Simulation summary

Formula  Symmetry  System  Theory  Remark  Computed lowest direct bandgap [eV]  experiment
Cu4TiTe4  I-42m, no. 121  -  HISS+SOC  -  1.883  -
KLi2VO4  I-42m  at 2.5 GPa  HSE  -  5.540  -
Mg2ZnO3  C2/c, no. 15  -  HSEsol  -  4.791  -
CuAlSe2  P63/mmc, no. 194  -  r²SCAN  -  1.534  CuAlSe2 (I-42d): band gap 2.67 eV (295 K)
MgZnO2  R3m  at 4 GPa  HSE  -  3.350  MgZnO2 (alloy, P63mc): band gap 4.5 eV (film)
SrCaAuBi  F-43m, no. 216  -  HSE  -  0.405  -
InAl5As3Bi3  P3m1, no. 156  -  HSE  -  0.200  -
Na2BaP2  I4/mmm, no. 139  -  PBE0  -  1.659  -
Na2CdSTe  P3m1, no. 156  shear strain of +3.38% between the [1-100] and [0001] directions  SOGGA  -  1.328  -
Tl3H2F  I4/mmm, no. 139  -  DD-r²SCANH  -  1.687  -
RbTlCuAuI4  C2, no. 5  -1% [100] uniaxial strain  HSE  doubtful: the k-points may have missed a band edge, or a crossing of bands  3.816  -
LiAgSc2Te4  I-4, no. 82  -  MS2  -  2.055  -
AuGaSe2  P1, no. 1  -  sX-LDA  -  1.456  -
MgV2O6  C2/m, no. 12  -1.6% equibiaxial strain in (010)  HSE  -  4.435  -
MgAl2O4  Cmcm, no. 63  -0.5% [001] uniaxial strain  HSE  -  7.169  -
hexagonal WSi2  P6222  +1.6% uniaxial strain along [11-20]  r²SCAN  doubtful: the gap is so narrow that the bands may be crossed or inverted  0.728  -
Ga2AlB2As5  Cm  -  LDA  -  0.419  -
4H-SiC  P63mc  at 2.5 GPa  LDA  -  3.335  SiC (cubic, F-43m) at ambient pressure: smallest direct gap 6.0 eV (300 K)
K2SrSnS4  I-42m  -4.5% biaxial strain in the (001) plane  GGA-PBEsol  -  2.317  -
HgInBr  F-43m  -  LDA  -  1.964  -
stannite Cu2HgGeS4  -  -  r²SCAN  -  0.308  Cu2HgGeS4 (high-temperature orthorhombic, Pmn21): band gap 1.6 eV
NaIrSSe  R3m  -  HSE  -  1.935  -
KCd2AlSe4  I-4, no. 82  pressurized to 2 GPa  DSH  -  2.778  -
SrHN  Pnma, no. 62  -  GW (G₀W₀@PBE)  -  3.250  -